PbRh2P2 (#139); DFT (r2SCAN); net magnetic moment 0.00 μB per atom
VFeOF6 (#4); r2SCAN+rVV10; net magnetic moment 0.00 μB per atom
Tc3ReZrHf (#160); DFT (r2SCAN); net magnetic moment 0.00 μB per atom
brannerite-type CdV2O6 (C2/m); r2SCAN+U; net magnetic moment 0.00 μB per atom
NiCo3Mn2Ge2 (#122); DFT (r2SCAN); net magnetic moment 1.38 μB per atom
Ir3Y2Si5 (#72); DFT (PBE); net magnetic moment 0.00 μB per atom
VZr4Sb3 (#63); DFT (PBE); net magnetic moment 0.00 μB per atom
Hf2BaO5 (#65); DFT (r2SCAN); net magnetic moment 0.00 μB per atom
Cr2SeS2 (C2/c); DFT (r2SCAN) (remark: the magnetic order is undecided); net magnetic moment 0.30 μB per atom
dilithium cuprate (#71); r2SCAN+rVV10; net magnetic moment 0.00 μB per atom [experimental value: saturation moment per atom = 0.198 μB (single crystal, in a saturating field, 1.45 K, pulsed-field magnetization to 60 T)]
La2W3Mo2N9 (P4/mmm); DFT (r2SCAN); net magnetic moment 0.00 μB per atom
Ni2Sc2Si (#43); DFT (r2SCAN); net magnetic moment 0.00 μB per atom
FeW2ReCl12 (P-31m); r2SCAN+U+rVV10 (remark: the magnetic order is undecided); net magnetic moment 0.00 μB per atom
AgKTe2 (#129); DFT (r2SCAN); net magnetic moment 0.00 μB per atom
ZnPt2Gd2 (#65); DFT (r2SCAN); net magnetic moment 0.00 μB per atom
Au3TlI4 (#2); DFT (r2SCAN); net magnetic moment 0.00 μB per atom